Simulation summary

[r2SCAN] GaCuSi2O6 (space group R3, no. 146): average volume per atom = 9 A^3/atom
[HSE06+D3] rhombohedral S (space group R-3), at 2 GPa: average volume per atom = 22 A^3/atom [expt.: S (R-3) at ambient pressure: volume = 24.10 Å³/atom (diffraction)]
[r2SCAN] Pb4CdSe3Te2 (space group Cm, no. 8): average volume per atom = 30 A^3/atom
[MACE-MPA-0 (machine-learned potential)] barium strontium calcium telluride (BaSr2CaTe4) (space group P2/m, no. 10): average volume per atom = 38 A^3/atom
[HSE06+D3] C24H18N6 (space group P-1, no. 2), (010) biaxial strain, ε = +2.4%: average volume per atom = 10 A^3/atom [expt.: unstrained C24H18N6 (P-1): volume = 10.20 Å³/atom (298 K, diffraction)]
[PBEsol] scandium iron aluminum oxide (ScFe2AlO6) (space group P4/mmm, no. 123): average volume per atom = 10 A^3/atom
[HSE06+D3(BJ)] C2H6Cl5TaTe (space group Cmc2_1, no. 36), at 1 GPa: average volume per atom = 16 A^3/atom [expt.: C2H6Cl5TaTe (Cmc21) at ambient pressure: volume = 17.25 Å³/atom (100 K, diffraction)]
[r2SCAN+D3(BJ)] BiInSb2S3Te3 (space group Cm, no. 8), Cm ordering, 67% unlike pairs: average volume per atom = 29 A^3/atom
[PET-MAD-S 1.6 (machine-learned potential)] HfSnS2Te2 (space group Imma), -2.4% biaxial strain in the (001) plane: average volume per atom = 27 A^3/atom
[PBEsol] Cu4NiSi2S7 (space group C2), at 6 GPa: average volume per atom = 16 A^3/atom [expt.: Cu4NiSi2S7 (C2) at ambient pressure: volume = 17.69 Å³/atom (diffraction)]
[OFR2] copper tin antimonide (Cu4SnSb) (space group P4mm, no. 99): average volume per atom = 16 A^3/atom
[r2SCAN] Cd2ZnO3 (space group P-3m1): average volume per atom = 12 A^3/atom
[PBEsol] NbPtCu4 (space group F-43m), +3.6% biaxial strain in the (001) plane: average volume per atom = 13 A^3/atom
[r2SCAN+D3(BJ)] C20H8S2 (space group P2_1/c, no. 14), at 3 GPa: average volume per atom = 9 A^3/atom [expt.: C20H8S2 (P21/c) at ambient pressure: volume = 10.75 Å³/atom (173 K, diffraction)]
[HSE06] MnPd (space group P4/mmm) (remark: not the ground state): average volume per atom = 16 A^3/atom [expt.: volume = 14.84 Å³/atom (diffraction)]
[PBEsol] manganese iron gallium nitride (Mn6FeGaN2) (space group Fm-3m, no. 225): average volume per atom = 10 A^3/atom
[MACE-MPA-0 (machine-learned potential)] Nb5Ir intermetallic (space group Cmmm, no. 65): average volume per atom = 17 A^3/atom
[MACE-MPA-0 (machine-learned potential)] neptunium selenide (Np3Se4) (space group I-43d, no. 220), ε_[001] = +2.4%, uniaxial: average volume per atom = 24 A^3/atom [expt.: unstrained Np3Se4 (I-43d): volume = 24.56 Å³/atom (diffraction)]
[PBEsol] molybdenum tungsten thallium oxide (MoWTl2O8) (space group Cmmm, no. 65): average volume per atom = 13 A^3/atom
[PET-OMat-S (machine-learned potential)] zirconium scandium aluminum nitride (Zr12ScAl5N6) (space group P-62m, no. 189): average volume per atom = 17 A^3/atom
[r2SCAN+D3(BJ)] Ga2S3 (space group R-3m), at 6 GPa: average volume per atom = 17 A^3/atom [expt.: Ga2S3 (Cc) at ambient pressure: volume = 21.34 Å³/atom (294 K, diffraction)]
[PBEsol] Ba2ZnMg intermetallic (space group Imm2, no. 44): average volume per atom = 34 A^3/atom
[rev-vdW-DF2] Re2TiS4Se2 (space group P3m1, no. 156): average volume per atom = 20 A^3/atom
[PBEsol] Sc3GeN (space group Pm-3m, no. 221), at 6 GPa: average volume per atom = 15 A^3/atom
[r2SCAN] Ba2SeH2 (space group I4/mmm, no. 139), ε_[100] = +1.6%, uniaxial: average volume per atom = 25 A^3/atom
[r2SCAN+rVV10] Zr4Ni5Ag3Sn4 intermetallic (space group P-43m, no. 215): average volume per atom = 17 A^3/atom
[PBEsol] palladium lead antimonide (Pd6PbSb) (space group C2/m, no. 12), chemically ordered, P4/mmm: average volume per atom = 16 A^3/atom
[HSE06] Ta2MnPd9 intermetallic (space group P4/mmm, no. 123): average volume per atom = 15 A^3/atom
[r2SCAN+D3(BJ)] RuCl2F6 (space group R-3, no. 148) (remark: doubtful): average volume per atom = 16 A^3/atom
[r2SCAN] MgSc2Rh intermetallic (space group P4/mmm, no. 123): average volume per atom = 20 A^3/atom
[MACE-MPA-0 (machine-learned potential)] Co3Ni5 intermetallic (space group P4/mmm, no. 123): average volume per atom = 11 A^3/atom
[r2SCAN] tantalum vanadium cobalt germanide (TaV3Co4Ge4) (space group Cc, no. 9): average volume per atom = 13 A^3/atom